wurtzite carborundum, sheared by +4.5% between the [1-100] and [0001] axes by GGA-PBEsol (remark: without LO-TO splitting) → maximum zone-center phonon frequency (no LO-TO splitting) 826 cm-1 [measured: unstrained SiC (3C (zinc blende), F-43m): highest zone-centre phonon = 797.5 cm⁻¹ (292 K, FTIR reflectance)]
SrAg4P2 (strontium silver phosphide) (space group R-3m, #166) by HSE06 hybrid DFT → frequency of the lowest Γ-point optical mode (negative values denote imaginary frequencies) 42.65 cm-1
Na2MgHgF6 (space group R3), -1% uniaxial strain along [1-100] by r2SCAN meta-GGA → lattice constant a 5.581 angstrom, c-axis length 14.59 angstrom, ρ_calc 4.838 g/cm³, average nearest-neighbour interatomic distance 2.069 angstrom, shortest Na nearest-neighbour distance 2.212 angstrom, first-shell Na bond distance (max.) 2.380 angstrom
KAlS2 (potassium aluminum sulfide) (space group I-4m2, #119) by DFT-LDA → computed electronic band gap 2.3 eV
CaRhGa3 (space group I4mm) by PET-OMAD-S (machine-learned potential) → ΔHf -0.6 eV per atom
MgLa4Al (space group P4/mmm) by PET-MAD-S 1.6 (machine-learned potential) (remark: doubtful: it relaxed to a cell whose proportions differ from the given one's by over 8%) → cell volume per atom 31 A^3/atom
AlN (space group Fm-3m), -3.6% biaxial strain in the (001) plane, other dimensions held by GGA-PBEsol → strain energy 47.26 meV atom⁻¹, mean in-plane normal stress in the tension-positive convention -28.08 GPa
fluorite-type In2Pt, +0.75% strain applied along the [110] axis by GGA-PBEsol → cell volume per atom 22 A^3/atom [measured: unstrained In2Pt (Fm-3m): volume = 21.48 Å³/atom (diffraction)]
Ir2Al3 (space group P-3m1) by RPA@r²SCAN → ΔHf -0.8 eV per atom
Ag2Au3Sn (space group P1) by GGA-PBEsol → cell volume per atom 18 A^3/atom
AlAgC4N4 (space group P-43m, #215) by GGA-PBEsol → computed electronic band gap 3.8 eV
LuYPAsO8 (space group I-4m2, #119) by HSE06 hybrid DFT → computed electronic band gap 6.4 eV
titanium(II) telluride (space group P-6m2, #187) by revTPSS → density of electronic states g(E) within roughly 0.2 eV on either side of the Fermi level 0.301 states/eV per atom, average Fermi velocity 2.126 10⁵ m/s
Ru3LiSi2 (ruthenium lithium silicide) (space group P4/mmm, #123), in the unit cell of Ru3ZnSi2 by HSE06 hybrid DFT → computed electronic band gap 0.0 eV
MoTiSSe3 (space group P3m1, #156) by vdW-DF3-opt2 → ΔHf -0.9 eV per atom
Li4Pd4Ge (lithium palladium germanide) (space group I4/mmm, #139) by PET-OMat-S (machine-learned potential) → ΔHf -0.5 eV per atom